First-principles data

MACE-MPA-0 (machine-learned potential) gives TiNbAl2 (Pmmm) (remark: without LO-TO splitting) a highest phonon wavenumber at q = 0 (without LO–TO splitting) of 305 cm-1. r2SCAN meta-GGA predicts that a two-dimensional (2D) nanosheet of CaH2O2 (+3% biaxial strain in its plane) (remark: without LO-TO splitting) has a highest phonon wavenumber at q = 0 (without LO–TO splitting) of 3860 cm-1. PET-OMAD-S (machine-learned potential) gives La2PtAlGe2 (Imm2, No. 44) a lowest ω_opt(Γ) (< 0 if imaginary) of 33.19 cm-1. DFT (PBEsol) gives orthorhombic indium(II) sulfide (Pnnm, No. 58) a lowest ω_opt(Γ) (< 0 if imaginary) of 39.18 cm-1. PET-OMat-S (machine-learned potential) predicts that CuSnZn2O4 (C2/m) (+1.5% biaxial strain in the (001) plane) has a strain energy per atom of 2.411 meV per atom and an average in-plane stress (σxx + σyy)/2 (tensile > 0) of 1.842 GPa. DFT (PBE) predicts that ordered Pb3Cd0.5Zn0.5Se4 (P2/m, No. 10) has a minimum first-shell distance around Zn of 2.521 Å and a distance from zinc to the furthest atom in its first coordination sphere of 2.521 Å. DFT (PBEsol) gives NbMoN2 (Pmm2, No. 25) a V/N of 10.2 Å3/atom. DFT (PBEsol) predicts that YLuO3 (R3c) (+1.5% uniaxial strain along [11-20]) has a me* of 0.44 m_e. HSE03 predicts that a sheet of W2MoS4Se2 (+3% biaxial strain in its plane) has a calculated band gap of 1.58 eV. DFT-LDA gives a two-dimensional (2D) nanosheet of AuHO2 (-0.75% uniaxial strain along a shortest lattice vector) (remark: doubtful) an electron affinity χ of 4.91 eV. DFT (PBE) gives PbZn2PSb (P4mm, No. 99) (on the lattice of PbZn2PAs) (remark: doubtful) a D(E) averaged from about 0.2 eV below to about 0.2 eV above EF of 0.215 states/eV per atom. DFT (PBEsol) predicts that hexagonal tungstic oxide (P6/mmm, No. 191) (at 10 GPa) has a V/N of 14.2 Å3/atom. Experiment gives WO3 (P6/mmm) at ambient pressure a volume of 14.99 Å³/atom (diffraction). DFT (PBEsol) predicts that W3Ni (Pm-3m, No. 221) has a V/N of 14.4 Å3/atom. rigid-ion Morse (force field) gives Ba2SrTi3O9 (Pmm2, No. 25) (+2% uniaxial strain along [010]) (remark: doubtful) a strain energy per atom of 2.094 meV per atom and a σ_uniaxial (tensile > 0) of 2.619 GPa. HSEsol gives ordered Cs0.5Na0.5PbBr3 (P4/mmm, No. 123) (at 1 GPa) a calculated band gap of 2.02 eV. DFT (PBE) gives HgZnS2 (P3m1) (at 3 GPa) a harmonic mean of the directional hole effective masses of 0.198 m_e. PW91 predicts that Na2FeO3 (Cmc21, No. 36) has a harmonic mean of the directional hole effective masses of 1.886 m_e and a maximum site-projected spin moment of 2.653 Bohr magnetons. r2SCAN meta-GGA gives ordered Ca0.75Sr0.25 (Pm-3m, No. 221) a V/N of 46.5 Å3/atom. DFT (PBEsol) gives Ag6SnSb (Pmm2) (+2% biaxial strain in the (001) plane) (remark: doubtful) a strain energy per atom of 5.491 meV per atom. DFT-LDA gives Ba2SrHf3O9 (P4/mmm, No. 123) a me* of 0.44 m_e. r2SCAN meta-GGA gives ordered Sc0.8Al0.2N (I4/mmm, No. 139) a lowest ω_opt(Γ) (< 0 if imaginary) of -125.1 cm-1. DFT-LDA gives ordered PbZr0.5Ti0.5O3 (I4mm, No. 107) a V/N of 12.9 Å3/atom. DFT (PBEsol) gives ordered In0.5Ga0.5AlO3 (R3, No. 146) a calculated smallest direct gap of 3.333 eV. vdW-DF predicts that NbWSe3Te (P3m1, No. 156) (+2% biaxial strain in the (0001) plane) has a D(E) averaged from about 0.2 eV below to about 0.2 eV above EF of 0.540 states/eV per atom. DFT (PBEsol) predicts that ordered Al0.75In0.25N (Cm, No. 8) (+0.75% uniaxial strain along [010]) has a strain energy per atom of 0.500 meV per atom and a σ_uniaxial (tensile > 0) of 1.923 GPa. DFT (PBE) predicts that ordered Sn0.75Si0.25 (P3m1, No. 156) (-2% biaxial strain in the (0001) plane) has a V/N of 31.1 Å3/atom. DFT (PBE) predicts that ordered Sn0.5Si0.5C (P3m1, No. 156) (+2.4% biaxial strain in the (0001) plane) has an out-of-plane strain ε⊥ for the (0001) orientation of -0.667 %. DFT (PBEsol) gives a two-dimensional (2D) nanosheet of LiSbSe2 (+2% biaxial strain in its plane) a calculated band gap of 0.00 eV. PBE+D3 predicts that AlB3N4 (Pmm2, No. 25) has a V/N of 10.4 Å3/atom. DFT (PBEsol) gives Ga3P2As (Cc, No. 9) (-1% biaxial strain in the (001) plane) a distance from gallium to the furthest atom in its first coordination sphere of 2.428 Å and an out-of-plane strain ε⊥ for the (001) orientation of 0.464 %. SevenNet-0 (machine-learned potential) predicts that ordered Ta0.5Nb0.5W2 (F-43m, No. 216) (remark: without LO-TO splitting) has a highest phonon wavenumber at q = 0 (without LO–TO splitting) of 223 cm-1. DFT-LDA predicts that α-SnO (P4/nmm) has a D(E) averaged from about 0.4 eV below to about 0.4 eV above EF of 0.060 states/eV per atom.